BEEF-vdW predicts that Ga3AlP4 [P-4m2] (-1.5% biaxial strain in the (001) plane) has a calculated direct gap E_g,dir of 1.909 eV.

HSE06+D3(BJ) gives TeSe2 [C2, #5] a calculated direct gap E_g,dir of 1.291 eV.

DD-r²SCANH gives 2H-SnS2 [P-3m1, #164] (-4.5% (0001) biaxial strain) a calculated direct gap E_g,dir of 3.030 eV. In experiments on unstrained SnS2 (CdI2 type (C6), P-3m1), the smallest direct gap is 2.88 eV (direct transition, optical absorption).

PBEsol+D3(BJ) gives KH2PO3S [Cm, #8] a calculated direct gap E_g,dir of 4.575 eV.

HSE06+D3(BJ) predicts that monoclinic As2Se3 [P21/c, #14] (+2.25% biaxial strain in (010), no Poisson relaxation) has a calculated direct gap E_g,dir of 2.273 eV. In experiments on unstrained As2Se3 (phase not stated), the smallest direct gap is 2.2 eV (single crystal, optical absorption and photoconduction).

GW (G0W0@r²SCAN) predicts that Na2PbOTe [P4/mmm, #123] has a calculated direct gap E_g,dir of 0.391 eV and a 50th-percentile optical transition energy of 2.606 eV.

B3PW91 gives As2TlO4F [C2/m, #12] a calculated direct gap E_g,dir of 2.693 eV.

CAM-B3LYP predicts that InHOSe [P21/m, #11] (in the LuHOSe lattice) has a calculated direct gap E_g,dir of 3.038 eV.

HSE gives Cu2CdGeTe4 [I-42m] (at 1 GPa) a calculated direct gap E_g,dir of 0.806 eV.

B1WC gives SrGaPO [P3m1] (on the lattice of BaGaPO) a calculated direct gap E_g,dir of 2.277 eV.

PBE0+SOC predicts that Ag4TiTe4 [I-42m, #121] has a calculated direct gap E_g,dir of 2.369 eV.

GW (G0W0@PBEsol) predicts that Li4BaAs2 [R-3m, #166] has a calculated direct gap E_g,dir of 1.781 eV.

HSE predicts that Ga2AlAs3 [I-4m2, #119] (+1% (001) biaxial strain) has a calculated direct gap E_g,dir of 1.603 eV.

r²SCAN+D3(BJ)-ATM gives Mg2GeO4 [Imma, #74] (in the Mg2ZrO4 lattice) a calculated direct gap E_g,dir of 3.019 eV. Experiment gives Mg2GeO4 (spinel, Fd-3m) an optical gap of 5.1 eV (film, spectroscopic ellipsometry).

HSE gives Ba3SrTa2O9 [P-3m1] (+2.4% biaxial strain in the (10-10) plane) a calculated direct gap E_g,dir of 5.018 eV, a strain energy of 9.391 meV per atom and an avg. in-plane stress (+ = tension) of 3.879 GPa.

SCAN gives BaBe2As2 [I4/mmm, #139] a calculated direct gap E_g,dir of 0.507 eV.

r²SCAN gives Sc2O2S [P-3m1] (-4.5% uniaxial strain along [0001]) a calculated direct gap E_g,dir of 3.428 eV.

HSE gives ZnGaAlS2O2 [C2, #5] (+2% biaxial strain in (001), no Poisson relaxation) a calculated direct gap E_g,dir of 2.752 eV, a strain energy of 7.493 meV per atom and an avg. in-plane stress (+ = tension) of 3.415 GPa.

HSE predicts that SnSiGe2 [Pmm2, #25] (at 1.5 GPa) has a calculated direct gap E_g,dir of 0.615 eV.

HSE predicts that KLiBe2As2 [P-3m1] has a calculated direct gap E_g,dir of 2.284 eV.

HSE predicts that Ga2AlN3 [Imm2] (+2% biaxial strain in the (001) plane, other dimensions held) has a calculated direct gap E_g,dir of 3.483 eV. In the lab, Ga2AlN3 (alloy, P63mc) shows a band gap of 4.09 eV (film, photoluminescence peak).

HSE06+D3(BJ) predicts that In3GaSe4 [R3m, #160] (+3% biaxial strain in (0001), no Poisson relaxation) has a calculated direct gap E_g,dir of 0.625 eV, a strain energy of 15.06 meV per atom and an avg. in-plane stress (+ = tension) of 2.811 GPa.

DD-r²SCANH gives ScGaAl2N4 [R3m, #160] (+0.75% (0001) biaxial strain) a calculated direct gap E_g,dir of 4.330 eV.

HSE gives Be2Mg2SeTe3 [R3m, #160] a calculated direct gap E_g,dir of 3.032 eV, a directional harmonic mean hole mass ⟨1/m_h*⟩⁻¹ of 0.437 m0, an isotropic shear modulus μ (Hill approximation) of 21.87 GPa, a modulus of elasticity (Hill average) of 57.13 GPa, an elastic stiffness c11 of 83.14 GPa and an elastic stiffness c12 of 30.07 GPa.

GGA-PBEsol gives BaCa2S3 [Immm, #71] a calculated direct gap E_g,dir of 1.888 eV.

TPSSh predicts that ScInN2 [P4/nmm, #129] has a calculated direct gap E_g,dir of 1.353 eV.

HSE12 gives SrCaCl2Br2 [P-1, #2] a calculated direct gap E_g,dir of 6.588 eV.

DD-RSH-CAM predicts that In2GaF5 [I4mm, #107] (uniaxially strained by +2% along [110]) has a calculated direct gap E_g,dir of 4.785 eV.

DSH+SOC predicts that Ga3Al3TeSe2S3 [P31m] (-1% biaxial strain in the (0001) plane) has a calculated direct gap E_g,dir of 2.724 eV.

HSE predicts that Ba2SiGeO6 [P21, #4] has a calculated direct gap E_g,dir of 5.928 eV.

HSE gives Pb2HfTiO6 [Imm2, #44] (at 8 GPa) a calculated direct gap E_g,dir of 3.102 eV.

r²SCAN gives post-perovskite MgGeO3 (uniaxially strained by +1.5% along [010]) a calculated direct gap E_g,dir of 3.603 eV. Measurements on unstrained MgGeO3 (Pbca) find an optical gap of 5.68 eV (polycrystal, 295 K, diffuse reflectance).